Calculated properties

Sr2TaNO3 (space group Cmcm) | DFT-LDA (remark: doubtful: it includes the strain energy of another functional's geometry) | formation energy: -2.9 eV per atom
AuTaO3 (space group R-3c) | DFT (PBEsol) | electron effective mass: 0.48 electron masses
InAl3P3Bi (space group P3m1) | DFT (PBEsol) | volume: 24 Å³ per atom
lithium gallium disulfide (space group I-42d) | DFT (PBEsol) | hole mass (harmonic mean over directions): 0.582 m_e | shear modulus (Hill average): 21.60 GPa | Young's modulus (Hill average): 56.19 GPa | elastic constant C11: 66.17 GPa | elastic constant C12: 30.61 GPa
Ag4S5O (space group C2) | TM | calculated band gap: 0.0 eV
Sn5S3Se2 (space group R-3m) | HSE06 hybrid DFT | formation energy: -0.4 eV per atom
AgLiHgSiTe4 (space group I-4) | HSE06 hybrid DFT | density: 5.720 g/cm³ | mean distance to the nearest neighbour: 2.625 Å | lattice constant a: 6.240 Å | lattice constant c: 12.73 Å | mean distance from the Te site to its 4 nearest neighbours: 2.726 Å
Mo2BGe (space group P63/mmc) | r²SCAN+SOC | density of states within about 0.2 eV of the Fermi level: 0.416 states/eV per atom
ZrMnCoGe (space group F-43m), in the unit cell of TiMnCoGe | r2SCAN meta-GGA | largest spin moment on one atom: 0.000 μB
Ga2SbS (space group C2/m) | HSE06 hybrid DFT | volume: 21 Å³ per atom
La4Pd3O8 (space group I4/mmm), (001) in-plane biaxial strain of +0.8% | DFT (PBEsol) | volume: 14 Å³ per atom
Au4TeSe5 (space group I4/m), in the unit cell of Ag4TeSe5 | SevenNet-l3i5 (machine-learned potential) (remark: without LO-TO splitting) | highest zone-center phonon: 170 cm⁻¹
Ca2LaSc (space group P4mm) | DFT (PBEsol) (remark: without LO-TO splitting) | highest zone-center phonon: 187 cm⁻¹
Cu2HgSnS4 (space group I-42m), -1.5% biaxial strain in the (001) plane | MACE-MPA-0 (machine-learned potential) | energy relative to the unstrained cell: 1.843 meV/atom | mean in-plane stress, positive in tension: -0.909 GPa
delta-Pd2Al3 (space group P-3m1) | HSE12s | volume: 16 Å³ per atom
elemental manganese (space group R-3m), (0001) in-plane biaxial strain of -1% | HSE06 hybrid DFT | calculated band gap: 0.0 eV; vs experimental value: unstrained Mn (β, P4132): band gap = 0 eV (metallic, no gap)
Mn2RuC6As6 (space group P-31m) | DFT-LDA | largest spin moment on one atom: 3.963 μB
A15 Mo3Pt (space group Pm-3n) | TM | volume: 15 Å³ per atom; vs experimental value: volume = 15.50 Å³/atom (diffraction)
Mg3BN3 (space group P4/mmm), +1% biaxial strain in the (001) plane | HSE06 hybrid DFT | calculated band gap: 1.1 eV
VMnSe2 (space group P-4m2) | DFT-LDA | magnetic moment: 0.0 μB per atom
ZrHf2Se4Te2 (space group P3m1), in the unit cell of ZrPt2Se4Te2 | r²SCAN+D3(BJ) | density of states within about 0.2 eV of the Fermi level: 0.162 states/eV per atom
InGa4P5 (space group R3m) | r2SCAN meta-GGA | density: 4.274 g/cm³ | mean distance to the nearest neighbour: 2.373 Å | lattice constant a: 3.916 Å | lattice constant c: 48.15 Å | mean distance from the P site to its 4 nearest neighbours: 2.403 Å
NbCu2 (space group P6/mmm), in the unit cell of NbAu2 | DFT (PBEsol) | resistivity times mean free path, ρλ (in the basal plane): 36.84 10⁻¹⁶ Ω m² | resistivity times mean free path, ρλ (along c): 10.27 10⁻¹⁶ Ω m²
magnesium molybdate (space group Cmcm) | DFT (PBEsol) (remark: doubtful) | electron effective mass: 3.11 electron masses